At the PET-OMAD-S (machine-learned potential) level, a hexagonal TlScS2(11-20) slab [P6_3/mmc, no. 194] (9.5 Å film) shows a surface energy of 0.62 J/m2. According to WC, a substitutional Mn impurity at the Co site in cubic Co4WMo [F-43m, no. 216] (25% Mn) has a density of states within about 0.4 eV of the Fermi level of 1.282 states/eV per atom, a spin polarisation near the Fermi level of 11.12 %, a net spin moment of the cell of 2.853 μB and a largest spin moment on one atom of 1.619 μB. At the DFT (PBEsol) level, a hexagonal Si2CGe(10-10) slab [P6_3mc, no. 186] (11.8 Å film) shows a work function of 5.01 eV. At the DFT (LDA) level, the (010) surface of CrSb2 [Pnnm] (13.5 Å film) shows a work function of 4.72 eV. According to PBE0@PBE, a trigonal magnesium phosphide(11-20) slab [P-3m1, no. 164] (6.2 Å film) has a calculated band gap of 1.99 eV. When bulk Mg3P2 (Ia-3) is measured, the band gap is 1.6 eV (approximate value). At the PBE+D3(BJ) level, a neutral O-site vacancy in monoclinic Sb2OTe2 [C2/m, no. 12] (30-atom cell, from the pure elements) shows a formation energy of 3.22 eV. At the DFT (PBEsol) level, the (0001) surface of Ge [P63/mmc] (17.4 Å film) shows a mean distance to the nearest neighbour of 2.869 Å, a distance between the film's outermost nuclei of 14.18 Å and a shortest distance between two atoms of 2.806 Å. According to DFT (LDA), the (110) surface of Mo [Im-3m] (6.6 Å film) has a density of states within about 0.2 eV of the Fermi level of 1.030 states/eV per atom. At the MACE-MPA-0 (machine-learned potential) level, a neutral O vacancy (4-fold site) in YNbO4 [P2/c] (24-atom cell, from the pure elements) shows a formation energy of 5.50 eV. According to optB86b-vdW, a substitutional Cl impurity at the C site (next to 6 Hf) in rhombohedral TaHf3C4 [R-3m, no. 166] (1 in 16) (remark: doubtful: it includes the strain energy of another functional's geometry) has a substitution energy of 1.34 eV. According to DFT (r2SCAN), the (100) surface of Mo2CSi [Pmn21] (8.9 Å film) has a work function of 4.44 eV. According to DFT (PBE), the (100) surface of ScCu2PS2 [I4/mmm] (7.3 Å film) has a density of states within about 0.2 eV of the Fermi level of 0.747 states/eV per atom. According to DFT (LDA), trigonal SiGe3O8 [P3m1, no. 156] (remark: doubtful: it includes the strain energy of another functional's geometry) has a formation energy of -2.06 eV/atom. According to DFT (PBE), a rhombohedral Al2CuAg(11-20) slab [R3m, no. 160] (8.6 Å film) has a surface energy of 0.97 J/m2. At the revPBE+D3(BJ) level, a substitutional Zn impurity at the Ga site in orthorhombic Al7Ga [Cmmm, no. 65] (1 in 4) (remark: doubtful: it includes the strain energy of another functional's geometry) shows a substitution energy of 0.10 eV. At the WC level, the (100) surface of Sr2GaSbO6 [I4/m] (8.3 Å film) (remark: doubtful: it includes the strain energy of another functional's geometry) shows a surface energy of 1.28 J/m2. At the DFT (PBE) level, a rock-salt lanthanum arsenide(001) slab [Fm-3m, no. 225] (9.3 Å film) shows a work function of 3.67 eV. At the MACE-MPA-0 (machine-learned potential) level, cubic BAs [F-43m] shows a volume of 13.9 Å³/atom. Experiment gives BAs (F-43m) a volume of 13.63 Å³/atom (diffraction). At the PBE+D3(BJ) level, zinc-blende aluminum arsenide shows a volume of 23.1 Å³/atom. Experimentally, AlAs (F-43m) has a volume of 22.67 Å³/atom (diffraction). At the TPSS level, a rutile tin dioxide(110) slab [P4_2/mnm, no. 136] (10.1 Å film) shows a calculated band gap of 0.99 eV. In experiments on bulk SnO2 (tetragonal, P42/mnm), the band gap is 3.6 eV. At the WC level, TiHfGe2Si2 [F222] shows a density of states within about 0.4 eV of the Fermi level of 0.342 states/eV per atom. At the PET-MAD-S 1.6+D3(BJ) (machine-learned potential) level, monoclinic TiHfN2Cl2 [P2_1/m, no. 11] shows a bulk modulus of 47 GPa. At the DFT (r2SCAN) level, MnP-type WP [Pnma] shows a density of states within about 0.2 eV of the Fermi level of 0.365 states/eV per atom. According to r2SCAN+rVV10, the (110) surface of MnPtSb [F-43m] (8.8 Å film) has a calculated band gap of 0.00 eV.